Calculations on GeO2 (germanium dioxide) (P-3m1) with MACE-MPA-0 (machine-learned potential) (remark: doubtful: it includes the strain energy of another functional's geometry) yield an E_f of -1.66 eV per atom. When GeO2 (phase not stated) is measured, the formation enthalpy is -536.8 kJ/mol (298 K).

With r2SCAN meta-GGA, we obtain for NbBiI (P3m1) (remark: doubtful: it includes the strain energy of another functional's geometry) an E_f of -0.02 eV per atom.

Calculations on NaLaHf2O6 (I-42m) with DFT (PBE) yield an E_f of -3.28 eV per atom.

Calculations on InPN2 (P3m1) with MACE-MPA-0 (machine-learned potential) yield an E_f of 0.26 eV per atom.

With DFT (PBE), we obtain for Sn7Ge (Cm) an E_f of 0.04 eV per atom.

With SevenNet-0 (machine-learned potential), we obtain for Pt4GeSi (P-6m2) (remark: doubtful: it relaxed to a cell whose proportions differ from the given one's by over 8%) an E_f of -0.37 eV per atom.

Calculations on WGeSi (Cm) with DFT (PBEsol) (remark: doubtful: it includes the strain energy of another functional's geometry) yield an E_f of -0.21 eV per atom.

Calculations on Fe2CoMn (Imm2) with DFT (PBE) (remark: doubtful) yield an E_f of 0.06 eV per atom.

With r2SCAN meta-GGA, we obtain for TiS (titanium monosulfide) (R-3m) (remark: doubtful: it includes the strain energy of another functional's geometry) an E_f of -1.50 eV per atom. Experimentally, TiS (P63/mmc) has a formation enthalpy of -269.8 kJ/mol (thermochemical tables of Kubaschewski et al.).

Calculations on GeSiCSn (P3m1) with DFT-LDA yield an E_f of 0.23 eV per atom.

Calculations on InGa3Al2Sb6 (P3m1) with SevenNet-0 (machine-learned potential) yield an E_f of -0.15 eV per atom.

Calculations on W4HfCN4 (R3m) with MACE-MPA-0 (machine-learned potential) yield an E_f of -0.34 eV per atom.

With DFT (PBE), we obtain for Sn7S2Se5 (R-3m) an E_f of -0.42 eV per atom.

Calculations on CsLiBi2O6 (R3) with MACE-MPA-0 (machine-learned potential) yield an E_f of -1.16 eV per atom.

Calculations on CSn3 (Pm) with PET-OMAD-S (machine-learned potential) yield an E_f of 0.52 eV per atom.

With DFT (PBEsol), we obtain for Ag2AlGaTe4 (I-4) an E_f of -0.26 eV per atom.